hexagonal PbZnSSe (space group #186)
functional: r2SCAN meta-GGA
heat of formation: -0.62 eV/atom

tetragonal BaMgPH (space group #129)
functional: HSE06 hybrid DFT
heat of formation: -0.91 eV/atom

monoclinic Tl2RuCl2Br4 (space group #12)
functional: MACE-MPA-0 (machine-learned potential)
heat of formation: -0.79 eV/atom

trigonal Sc9In2GaN3 (space group #164)
functional: WC
remark: doubtful: it includes the strain energy of another functional's geometry
heat of formation: -1.24 eV/atom

CaAgSb (space group P-6m2)
functional: HSE06 hybrid DFT
remark: doubtful: it includes the strain energy of another functional's geometry
heat of formation: -0.75 eV/atom

tetragonal Ag2NiGeSe4 (space group #82), spins ferromagnetic
functional: r2SCAN meta-GGA
remark: doubtful: it includes the strain energy of another functional's geometry
heat of formation: -0.21 eV/atom

orthorhombic KTlCdSnS4 (space group #23)
functional: PBEsol+D3
heat of formation: -0.84 eV/atom

MoS2 (space group R-3m)
functional: r²SCAN+D3(BJ)
heat of formation: -0.77 eV/atom
measured: MoS2 (molybdenite, P63/mmc): formation enthalpy = -271.8 kJ/mol (298.15 K)

tetragonal Ta3Mo4 (space group #107)
functional: DFT (PBEsol)
heat of formation: -0.14 eV/atom

tetragonal KLiZnTe2 (space group #119)
functional: DFT-LDA
heat of formation: -0.86 eV/atom

Co2NiGa3 (space group P4/mmm)
functional: r2SCAN meta-GGA
heat of formation: -0.25 eV/atom

monoclinic Ge2BiSbTe6 (space group #8)
functional: DFT-LDA
remark: doubtful: it includes the strain energy of another functional's geometry
heat of formation: -0.09 eV/atom

TiAl3-type VPt3
functional: HSE06 hybrid DFT
heat of formation: -0.62 eV/atom
measured: formation enthalpy = -110 kJ/mol, or -0.284 eV/atom (direct synthesis calorimetry at 1473 K)

cubic ZrFeRu4 (space group #216)
functional: SevenNet-0 (machine-learned potential)
heat of formation: 0.06 eV/atom

1T-HfS2
functional: r²SCAN+D3(BJ)
heat of formation: -1.90 eV/atom

tetragonal SrCu2O4 (space group #88)
functional: MACE-MPA-0 (machine-learned potential)
heat of formation: -1.43 eV/atom

InGaB2N4 (space group I-42m)
functional: MACE-MPA-0 (machine-learned potential)
heat of formation: -0.23 eV/atom

Cu2HgSnS2Te2 (space group Fmm2)
functional: optB88-vdW
remark: doubtful: it includes the strain energy of another functional's geometry
heat of formation: -0.22 eV/atom

Ti2W2C3 (space group R3m)
functional: DFT (PBEsol)
heat of formation: -0.44 eV/atom

monoclinic Zr3O5 (space group #15)
functional: DFT (PBEsol)
heat of formation: -3.19 eV/atom

trigonal BaZrV2O8 (space group #164)
functional: MS2
remark: doubtful: it includes the strain energy of another functional's geometry
heat of formation: -2.85 eV/atom

trigonal Mg3Zn3Se5Te (space group #156)
functional: HSE06 hybrid DFT
heat of formation: -1.09 eV/atom

tetragonal RuNi2Si2 (space group #139)
functional: SevenNet-0 (machine-learned potential)
heat of formation: -0.30 eV/atom

monoclinic C2H6Se6 (space group #14)
functional: r²SCAN+D3(BJ)-ATM
heat of formation: 0.24 eV/atom

trigonal Hf4ZrSe8Te2 (space group #156)
functional: r²SCAN+rVV10
heat of formation: -1.44 eV/atom

monoclinic Ge2TeSe6 (space group #12)
functional: rev-vdW-DF2
heat of formation: -0.08 eV/atom

tetragonal CeLi2Au3 (space group #123)
functional: HSE06 hybrid DFT
remark: doubtful: it includes the strain energy of another functional's geometry
heat of formation: -0.51 eV/atom

EuPt (space group P63/mmc)
functional: r2SCAN meta-GGA
heat of formation: -1.06 eV/atom

beta-MoGe2
functional: HSE06 hybrid DFT
heat of formation: -0.18 eV/atom

orthorhombic InAl3N2Sb2 (space group #35)
functional: r2SCAN meta-GGA
heat of formation: -0.39 eV/atom

rhombohedral Ga2AsPO6 (space group #160)
functional: DFT (PBEsol)
heat of formation: -1.59 eV/atom

MnWB (space group P4/mbm)
functional: HSE06 hybrid DFT
remark: doubtful
heat of formation: -0.09 eV/atom